Within PET-OMAD-S (machine-learned potential), B20 PtAl is found to have a volume of 14.4 Å³/atom.

Within PBEsol, the As_Ge defect in GeSi14C (P3m1) (1-in-4 replacement) is found to have a lattice constant a of 3.753 Å, a lattice constant c of 24.87 Å, a mean distance from the doped site to its 4 nearest neighbours of 2.402 Å and a change in volume per atom of 0.035 %.

Within optB88-vdW, ordered Ta0.5Nb0.5Al3 (C2/m) is found to have a density of states within about 0.2 eV of the Fermi level of 0.137 states/eV per atom.

Within PBEsol, SrCdSbF (P4/nmm) is found to have a bulk modulus of 48 GPa.

The (100) surface of Ni2Ge (Pnma) (5.2 Å film) was studied in PBE, where its work function equals 4.65 eV.

the Ge3C (10-10) surface (P63mc) (6.2 Å slab) was studied in PBEsol, where its density of states within about 0.2 eV of the Fermi level equals 0.471 states/eV per atom.

The (11-20) surface of Ni2AuIn2 (P3m1) (6.4 Å film) was studied in PBEsol, where its mean distance to the nearest neighbour equals 2.547 Å, its distance between the film's outermost nuclei equals 4.588 Å and its shortest distance between two atoms equals 2.475 Å.

As measured, SnSe0.25S0.75 (alloy, orthorhombic, Pnma) has a smallest direct gap of 1.2 eV (film, UV-Vis transmission). ordered SnSe0.25S0.75 (Pm-3m) was studied in PBE, where its computed band gap equals 0.00 eV.

ordered In0.5Ga0.5Se (R3m) was studied in vdW-DF-C09, where its computed widest gap near the Fermi level equals 0.286 eV and its computed gap between filled and empty levels equals 0.286 eV.

Na2Sb2Te3Se (Pm) was studied in PBEsol, where its shear modulus (Hill average) equals 18.44 GPa, its Young's modulus (Hill average) equals 46.61 GPa, its highest zone-centre vibration of the computed cell equals 175.6 cm⁻¹, its energy of mixing from NaSbTe2 and NaSbSe2 in the R-3m structure equals 7.828 meV/atom, its Poisson's ratio (Hill average) equals 0.264 and its longitudinal speed of sound in a polycrystal equals 3.293 km/s.

Within revPBE, B2 CoFe (Pm-3m) (remark: doubtful: it includes the strain energy of another functional's geometry) is found to have an energy of formation of -0.10 eV/atom.

Within WC, the Cl_O defect (next to 1 Si and 2 Ti) in titanium orthosilicate (Cmmm) (1-in-16 replacement) (remark: doubtful: it includes the strain energy of another functional's geometry) is found to have a substitution energy of 4.31 eV.

the GaAl2As3 (11-20) surface (P3m1) (6.0 Å slab) was studied in HSE06@PBE, where its computed smallest direct gap equals 1.125 eV.

Within LAK, Mo2As3P (Cm) (remark: doubtful: it includes the strain energy of another functional's geometry) is found to have an energy of formation of -0.21 eV/atom.

The Sb_Si defect (next to 4 Pd and 4 Pt) in Pt2Pd2GeSi (Cm) (1-in-6 replacement) was studied in LDA (remark: doubtful: it includes the strain energy of another functional's geometry), where its substitution energy equals 1.65 eV.

A freestanding sheet of W2MoS3Se3 was studied in HSE06 (remark: doubtful), where its ionization energy equals 5.73 eV.